We ran revPBE+D3(BJ) on trigonal sulphur in P3221 (remark: doubtful: it relaxed to a cell whose proportions differ from the given one's by over 8%) and found that its volume is 21.5 Å³ per atom. In experiments on S (Fddd), the volume is 25.78 Å³/atom (diffraction). When monoclinic ordered Sc0.6In0.2Al0.2N in Cm (under biaxial strain of +1.2% in the (100) plane) is calculated with SevenNet-l3i5+D3(BJ) (machine-learned potential), the volume is 11.2 Å³ per atom. When InGaN2 in P3m1 is calculated with DFT-PBEsol, the volume is 13.6 Å³ per atom. We ran DFT-PBEsol on trigonal ordered In1.5Al1.5NAs2 in P3m1 (1.5 GPa) and found that its volume is 20.5 Å³ per atom. When rhombohedral Al1 In1 S3 in R-3c is calculated with MACE-MPA-0 (machine-learned potential), the volume is 19.7 Å³ per atom. We ran PET-OMat-S (machine-learned potential) on monoclinic Al1 As3 Ga2 in Cm (Cm ordered phase, 44% dissimilar pairs) and found that its volume is 23.7 Å³ per atom. We ran DFT-PBEsol on cubic Li2 Pd1 Sb1 in F-43m and found that its volume is 15.6 Å³ per atom. We ran DFT-PBEsol on tetragonal Cd1 Na2 Se4 Sn1 in I-42m and found that its volume is 24.6 Å³ per atom. When WMoS2Se2 in P-6m2 (-4.5% biaxial strain in the (0001) plane) is calculated with PET-OMAD-S+D3(BJ) (machine-learned potential), the volume is 16.4 Å³ per atom. When orthorhombic O5 Ti1 W1 in Amm2 (under biaxial strain of -1.2% in the (001) plane) is calculated with DFT-PBE, the volume is 13.1 Å³ per atom. When tetragonal Li2 O6 Sb1 Ta1 in P4/m is calculated with BLYP+U, the volume is 11.8 Å³ per atom. When tetragonal Hf1 O6 Ru1 Sr2 in P4/mmm (under biaxial strain of -3% in the (110) plane) is calculated with SevenNet-l3i5 (machine-learned potential), the volume is 12.8 Å³ per atom.